First-principles data

Task: estimate the HISS result for the (110) surface of Ti3TaNb (C2/m) (6.4 Å film).
Answer: near-Fermi-level density of states (DOS, window half-width ≈ 0.2 eV) 0.949 states/eV per atom

Task: estimate the BEEF-vdW result for the neutral copper interstitial in Rb₂CdNiF₆ (Fm3̄m, cubic) (cell size N_atoms = 30) (remark: not the ground state).
Answer: calculated largest gap near E_F 0.910 eV and calculated occupied-unoccupied gap 0.000 eV

Q: What does SevenNet-l3i5 (machine-learned potential) give for ScPtAl (Pnma, orthorhombic)?
A: The cell volume per atom is 18 Å³ per atom.

Q: What does SCAN0 give for a neutral lead self-interstitial in MgPb₃SnS₅ (Cm, monoclinic) (cell size N_atoms = 30)?
A: The calculated largest gap near E_F is 1.403 eV and the calculated occupied-unoccupied gap is 1.403 eV.

Task: estimate the GW (G0W0@r2SCAN) result for the (100) surface of RbSrCl2Br (P4/mbm) (11.4 Å film).
Answer: calculated energy band gap 7.6 eV

Task: estimate the r2SCAN+SOC result for Pt3Pd2 (I4/mmm).
Answer: near-Fermi-level density of states (DOS, window half-width ≈ 0.2 eV) 1.611 states/eV per atom

Q: What does r2SCAN+rVV10 give for the (110) face of Fr₂NaAlCl₆ (Fm3̄m, cubic) (film 7.3 angstroms in thickness)?
A: The CBM depth below vacuum is 2.2 eV.

Task: estimate the AM05 result for a (101) thin film of MnFe₂Al₃ (film thickness ~8 Å, {310}-oriented with respect to the parent cubic axes, Ga in place of the outermost Al).
Answer: near-Fermi-level density of states (DOS, window half-width ≈ 0.2 eV) 1.107 states/eV per atom, degree of spin polarisation around E_F -51.06 % and largest single-site spin moment (m_max) 2.736 Bohr magnetons

Task: estimate the optB88-vdW result for the (010) face of GeSiC (Cm, monoclinic) (film 5.0 angstroms in thickness).
Answer: work function φ 4.7 eV

Q: What does rVV10 give for tantalum at the vanadium position in 1T-vanadium diselenide (P3̄m1, trigonal) (1 out of 9)?
A: The cell parameter a is 3.447 Å, the unit-cell parameter c is 6.179 Å, the ⟨d_NN⟩ (dopant site, 6-fold coordination) is 2.591 Å and the change in average atomic volume is 1.717 %.

Q: What does r2SCAN meta-GGA give for Sr₄Pt₂Cd₆Al₅Ga₃ (Fmm2, orthorhombic)?
A: The near-Fermi-level density of states (DOS, window half-width ≈ 0.4 eV) is 0.404 states/eV per atom.

Task: estimate the r2SCAN meta-GGA result for C54 titanium digermanide (Fddd, orthorhombic).
Answer: cell volume per atom 16 Å³ per atom
As measured, it has a volume of 15.97 Å³/atom (diffraction).

Q: What does r2SCAN meta-GGA give for MnCr₂O₈ (P3̄, trigonal) (remark: doubtful: it includes the strain energy of another functional's geometry)?
A: The formation energy from the elements is -1.7 eV/atom.

Task: estimate the DFT-LDA result for the (100) face of ZrWSi (Pnma, orthorhombic) (film 10.4 angstroms in thickness).
Answer: near-Fermi-level density of states (DOS, window half-width ≈ 0.2 eV) 0.677 states/eV per atom

Task: estimate the GGA-PBEsol result for a neutral missing copper atom (next to 1 Ag, 3 Au, 2 Cu and 4 Sn) in AgAu₃Cu₂Sn₂ (Pm, monoclinic) (32-atom supercell, referenced to the pure elements).
Answer: ΔE_f 0.3 eV

Q: What does r2SCAN+rVV10+SOC give for arsenic at the antimony position in RaCdSbF (P4/nmm, tetragonal) (1 out of 8)?
A: The substitution energy is -0.2 eV.

Q: What does DFT-LDA give for a neutral missing ruthenium atom (14-fold site) in Ru₂RhNi₂Al₅ (P4mm, tetragonal) (40-atom supercell, referenced to the pure elements) (remark: doubtful: it includes the strain energy of another functional's geometry)?
A: The ΔE_f is 1.5 eV.

Q: What does DFT-LDA give for the (001) face of LuNiAl₂ (Cmcm, orthorhombic) (film 13.5 angstroms in thickness)?
A: The near-Fermi-level density of states (DOS, window half-width ≈ 0.2 eV) is 0.593 states/eV per atom.

Task: estimate the MS2 result for BaCuAgO₂ (C2/c, monoclinic) (remark: doubtful: it includes the strain energy of another functional's geometry).
Answer: formation energy from the elements -1.3 eV/atom

Q: What does HSE06 hybrid DFT give for Hf₂Zr₂NbN₅ (Imm2, orthorhombic)?
A: The calculated energy band gap is 0.0 eV.

Q: What does r2SCAN meta-GGA give for copper at the mercury position (site 2 of 2) in MgHg₂ZnS₄ (P3m1, trigonal) (1 out of 8) (remark: doubtful: the moment doesn't fit the electron count, so bands are partly filled on this k-mesh)?
A: The net spin magnetization integrated over the cell is 0.561 Bohr magnetons and the largest single-site spin moment (m_max) is 0.210 Bohr magnetons.

Task: estimate the r2SCAN meta-GGA result for zinc at the platinum position in Sr₅Pt₂Sn (Fmmm, orthorhombic) (1 out of 8).
Answer: substitution energy 1.7 eV

Q: What does GGA-PBEsol give for the (100) face of CaPt₃P (I4mm, tetragonal) (film 4.0 angstroms in thickness)?
A: The surface energy per unit area is 1.3 J/m².

Task: estimate the r2SCAN meta-GGA result for the (0001) face of Au₂ZnGa₂ (P3̄m1, trigonal) (film 10.5 angstroms in thickness) (remark: doubtful: the k-mesh, or the interpolation on it, may be too coarse).
Answer: work function φ 4.6 eV